[HSE06@PBE] tetragonal ordered Cs₀.₅K₀.₅F (110) [P4/mmm, No. 123], 8.6 Å film: theoretical lowest direct band-gap energy E_dir = 6.208 eV
[HSE06@PBE] gallium(III) arsenide (GaAs), thin film exposing the (110) face, about 10 Å thick: theoretical lowest direct band-gap energy E_dir = 1.506 eV
[DFT-r2SCAN] trigonal InGaNAs (11-20) [P3m1, No. 156], 7.5 Å film: theoretical lowest direct band-gap energy E_dir = 0.832 eV
[HSE06@PBE] stishovite (silicon dioxide) [P4₂/mnm, No. 136]: theoretical lowest direct band-gap energy E_dir = 7.308 eV [expt.: optical gap = 8.75 eV (single crystal, 290 K, optical absorption threshold)]
[HSE06@PBE] CdI2-type platinum(IV) oxide, free-standing 2D crystal, 5 layers: theoretical lowest direct band-gap energy E_dir = 3.443 eV
[DFT-HSE06] tetragonal niobium mononitride (NbN) [I4₁md, No. 109], (110) slab, 6.1 Å film: theoretical lowest direct band-gap energy E_dir = 0.690 eV
[BLYP] baddeleyite-type TaNO (010), 5.0 Å film: theoretical lowest direct band-gap energy E_dir = 0.757 eV [expt.: bulk TaNO (P21/c): smallest direct gap = 2.67 eV (powder, optical)]
[rev-vdW-DF2] monoclinic SnPtS₂Se₂ [Pm, No. 6], free-standing 2D crystal, 1 layer: theoretical lowest direct band-gap energy E_dir = 1.448 eV
[HSE06@PBE] orthorhombic InAlGaAs₃ (110) [C222₁, No. 20], 16.5 Å film: theoretical lowest direct band-gap energy E_dir = 0.775 eV
[HSE06@PBE] CdZnSe2 [P3m1], (11-20) surface, 6.2 Å film: theoretical lowest direct band-gap energy E_dir = 2.836 eV [expt.: bulk CdZnSe2 (alloy, F-43m): band gap = 2.1 eV (experimental value quoted from Adachi's 2009 compilation)]
[DFT-PBEsol] cubic ScCoTe (110) [F-43m, No. 216], 8.4 Å film (remark: doubtful: the gap is so narrow that the bands may be crossed or inverted): theoretical lowest direct band-gap energy E_dir = 0.134 eV
[DFT-HSE06] In2AlPSb2 [Cm]: theoretical lowest direct band-gap energy E_dir = 1.124 eV
[DFT-PBE] Hf3S3Te2Se [P31m], sheet, 1 layer: theoretical lowest direct band-gap energy E_dir = 0.966 eV
[DFT (LDA)] tetragonal ordered In₀.₅Al₀.₅N [I-42d, No. 122]: theoretical lowest direct band-gap energy E_dir = 1.537 eV [expt.: In0.5Al0.5N (alloy, wurtzite, P63mc): optical gap = 2.56 eV (film, sputtered on sapphire, degenerate n-type 10^20-10^21 cm-3, Burstein-Moss shifted)]
[DFT-r2SCAN] monoclinic ordered Mg₀.₂₅Cd₀.₇₅O [Cm, No. 8]: theoretical lowest direct band-gap energy E_dir = 0.717 eV
[DFT-HSE06] KMgBi, thin film exposing the (100) face, about 7 Å thick (on the ordered crystal's own axes), with Tl for the outermost K: theoretical lowest direct band-gap energy E_dir = 0.613 eV